Mg2O3Zn (No. 164), -3% [0001] uniaxial strain by PBEsol => strain energy 8.041 meV/atom, stress along the uniaxial loading direction (positive for tension) -8.706 GPa
Al2Ga2O8Si (No. 12), (001) plane strained biaxially by +1.6% by PBE => longest Al–X distance (X = first-shell neighbor) 2.034 Å, strain along the (001) plane normal -0.923 %
Li3N (P6/mmm), +1% biaxial strain in the (0001) plane, other dimensions held by PBEsol => strain energy 0.698 meV/atom, average in-plane stress (σ_xx + σ_yy)/2 (tensile > 0) 1.530 GPa
Be2ScSn2Ta (No. 164), P = 4 GPa by AM05 => volume per atom 16.2 Å³ per atom
BBe2F2O3Rb (No. 155) by SevenNet-l3i5 (machine-learned potential) => volume per atom 13.2 Å³ per atom [experiment: volume = 12.53 Å³/atom (293 K, diffraction)]
In2Ga4P5As (Cm), -3.6% uniaxial strain along [100], other dimensions held by PBEsol => orientationally averaged effective hole mass (harmonic average) 0.235 m_e, strain energy 13.10 meV/atom, stress along the uniaxial loading direction (positive for tension) -5.181 GPa
N6Nb3Ti2V (No. 8), (001) plane strained biaxially by -3% by PET-OMat-S (machine-learned potential) => strain energy 33.32 meV/atom, average in-plane stress (σ_xx + σ_yy)/2 (tensile > 0) -17.17 GPa
Nb3Zr (No. 10) by MACE-MPA-0 (machine-learned potential) => compression modulus 136 GPa
Ge2SSe, sheet by HSE06 (remark: doubtful: the step to a band edge, which was taken from another method's bands, may not hold here) => calculated band gap E_g 1.39 eV
cubic perovskite barium ruthenate, P = 6 GPa by optB86b-vdW => calculated band gap E_g 0.00 eV
CeGa2Al2 (I4/mmm) by PBE (remark: doubtful) => DOS near E_F (about ±0.2 eV) 1.317 states/eV per atom, near-E_F spin polarization 59.37 %
GeSiW (No. 8), -4.5% [010] uniaxial strain by r²SCAN => DOS near E_F (about ±0.4 eV) 0.189 states/eV per atom, strain energy 35.14 meV/atom, stress along the uniaxial loading direction (positive for tension) -17.28 GPa
ZnSnO3 (R32) by PBE+D3(BJ) => electron effective mass 0.16 m_e
O2SnZn (No. 156) by PBE0 => calculated band gap E_g 2.01 eV
Cu4PdNiSn2 (Pmm2), -1% biaxial strain in the (001) plane by MACE-MPA-0 (machine-learned potential) => strain energy 1.647 meV/atom, average in-plane stress (σ_xx + σ_yy)/2 (tensile > 0) -1.841 GPa
MgAl2CSi (P3m1), at 3 GPa by LDA => DOS near E_F (about ±0.2 eV) 0.181 states/eV per atom
IrMoO5 (Amm2) by PBEsol (remark: doubtful) => DOS near E_F (about ±0.2 eV) 0.262 states/eV per atom
CdMg2O5Zn2 (No. 160) by SevenNet-0+D3(BJ) (machine-learned potential) (remark: without LO-TO splitting) => ω_max(Γ) 614 cm⁻¹
AsBrNa4 (No. 139) by LDA => lowest optical phonon frequency at Γ (imaginary shown as negative) 14.04 cm⁻¹
scandium aluminate (No. 160) by HSE06 => calculated band gap E_g 4.32 eV
AlAs4B3 (No. 215) by LDA => calculated band gap E_g 0.98 eV
Sr2TiSnO6 (P4/mmm) by PBEsol (remark: doubtful: it includes the strain energy of another functional's geometry) => enthalpy of formation -2.75 eV per atom
Ge3Ni4Si (No. 31) by LDA => volume per atom 12.4 Å³ per atom
AlGaO3 (No. 62) by MACE-MPA-0 (machine-learned potential) => volume per atom 9.5 Å³ per atom
antimony oxysulfide, freestanding sheet, +4.8% in-plane uniaxial strain perpendicular to the shortest lattice vector, other dimensions fixed by PBEsol => valence band maximum below the vacuum level 5.43 eV
AlGaN4Sc2 (No. 156), (0001) plane strained biaxially by -2% by PBEsol => cell parameter a 3.251 Å, lattice constant c 10.69 Å, ρ 4.116 g/cm3, mean distance to the closest neighbouring atom 1.964 Å, shortest Ga nearest-neighbour distance 1.967 Å, longest Ga–X distance (X = first-shell neighbor) 1.974 Å
GaAl3As3Sb (R3m) by PET-OMat-S (machine-learned potential) => volume per atom 25.2 Å³ per atom
Ge2SeTe (P4/mmm), at 1.5 GPa by LAK => volume per atom 25.5 Å³ per atom
alpha-iron by PBEsol => compression modulus 219 GPa [experiment: bulk modulus = 169.8 GPa (293 K, soft iron)]
zinc gallium telluride (No. 82), constrained to the CdGa2Te4 lattice by PBE => mean distance to the closest neighbouring atom 2.701 Å, average nearest-neighbor distance at the 4-coordinate Zn site 2.737 Å
KScTi2O6 (Amm2) by PBEsol => orientationally averaged effective hole mass (harmonic average) 1.595 m_e
Na4O3Pb (No. 9) by r²SCAN => ρ 4.222 g/cm3, mean distance to the closest neighbouring atom 2.217 Å, cell parameter a 5.846 Å, unit cell dimension b 16.72 Å, lattice constant c 5.922 Å, lattice parameter β (conventional cell) 109.4 °